First-principles data

orthorhombic perovskite BaPbO₃, uniaxial strain ∥ [100]: -0.5% / r2SCAN / strain-induced change in total energy: 0.275 meV per atom / uniaxial stress (tension positive): -0.858 GPa
TiTaGe₂ (space group Pmm2, #25), (100) in-plane biaxial strain of +1% / MACE-MPA-0 (machine-learned potential) / volume per atom: 16.5 Å³/atom
CdHgBr₂I₂ (space group Pmm2, #25) / PBE+D3(BJ) / lattice constant a: 4.302 Å / lattice constant b: 4.311 Å / lattice constant c: 11.85 Å / density: 5.493 g/cm3 / avg. NN distance rNN: 2.720 Å
CrTiNbN3 (space group P3m1), -1% biaxial strain in the (11-20) plane / PET-OMat-S (machine-learned potential) / strain-induced change in total energy: 2.721 meV per atom / average in-plane stress (σxx + σyy)/2 (tensile > 0): -4.577 GPa
BP (space group P63/mmc) / rev-vdW-DF2 / min. optical phonon freq. at Γ (imag. as negative): 43.61 cm^-1
Pb₂TiHfO₆ (space group Pmm2, #25), (001) in-plane biaxial strain of -1% / LDA / calculated smallest valence-to-conduction band gap at the same k-point: 2.210 eV
Pb₂FeNbO₆ (space group P4/mmm, #123), (100) in-plane biaxial strain of +1.5%, no out-of-plane cell relaxation / PBE+U / largest on-site spin moment: 4.172 μ_B; vs experimental value: unstrained PbFe0.5Nb0.5O3 (alloy, rhombohedral perovskite, R3): ordered moment = 0.8 μB (polycrystal, for Fe, 77 K, neutron diffraction)
double perovskite Cs2AgAsCl6 (space group Fm-3m) / SevenNet-0 (machine-learned potential) / elastic constant C11: 21.49 GPa / elastic constant C12: 22.47 GPa / elastic constant C44: 7.93 GPa
Sn (space group P63/mmc) / PBEsol / volume per atom: 34.9 Å³/atom; vs experimental value: Sn (I41/amd): volume = 27.05 Å³/atom (diffraction)
LaFe₃Si₂ (space group P6/mmm, #191), (0001) in-plane biaxial strain of +2.4% / PBE / net magnetic moment μ: 0.00 μB per atom
Nb₃VO₈ (space group Cmmm, #65) / LDA (remark: doubtful) / enthalpy of formation: -2.97 eV per atom
TaSiCSn (space group P3m1, #156) / PBEsol / volume per atom: 16.4 Å³/atom